PBE gives Cd4CuGaO6 [P2/m] an E_form of -1.2 eV per atom.
r2SCAN gives YNbO4 [P2_1] (+0.75% axial strain in the [001] direction) an average electron effective mass of 1.66 m_e.
PBEsol gives HfTiGe2 [Pmmn] a lattice parameter a of 3.769 Å, a lattice parameter b of 7.474 Å, a c-axis lattice parameter of 4.801 Å, a ρ of 9.124 g/cc and a ⟨d_NN⟩ of 2.641 Å.
PBE predicts that HfZr3O8 [Pmm2] (remark: doubtful) has a harmonic mean of the directional hole effective masses of 1.596 m_e.
LDA gives Cd3S2Te [P3m1] a V/N of 27 Å3/atom.
HSE06@PBE predicts that In3GaO6 [R3] (+2.4% uniaxial deformation along [0001], cell otherwise fixed) has a calculated bandgap of 2.5 eV.
r2SCAN predicts that AuCu3-type LaBi3 (remark: doubtful) has an electronic density of states near the Fermi level (within about 0.2 eV) of 0.569 states/eV per atom and an average Fermi velocity of 7.606 10⁵ m/s.
HSE06@PBE gives SnSi2 [I-4m2] (-2.25% biaxial (001) strain at constant perpendicular cell length) a calculated smallest valence-to-conduction band gap at the same k-point of 0.773 eV.
PBE predicts that NaHZnP2O7 [P-1] (-1.5% axial strain in the [100] direction) has a calculated smallest valence-to-conduction band gap at the same k-point of 4.585 eV.
r2SCAN gives T1-Mo5Si3 a V/N of 14 Å3/atom. Measurements on Mo5Si3 (I4/mcm) find a volume of 14.17 Å³/atom (diffraction).
PBEsol predicts that cubic PbZrO3 (keeping the BaZrO3 lattice) (remark: without LO-TO splitting) has a highest-frequency Γ mode without LO–TO splitting of 508 cm^-1.
GLLB-SC predicts that GeSiS4 [I-4] (remark: doubtful) has a harmonic mean of the directional hole effective masses of 0.704 m_e.
LDA gives Bi2FeAlO6 [R3] (+3% biaxial strain in the (0001) plane) (remark: not the ground state) a maximum local spin moment of 3.874 μB.
PBE+D3(BJ) gives ScVBr6 [P-31m] an E_form of -1.5 eV per atom.
PET-OMat-S (machine-learned potential) gives ScBi2AlO6 [R3] a V/N of 13 Å3/atom.
LDA gives NbV [Pm-3m] a V/N of 15 Å3/atom.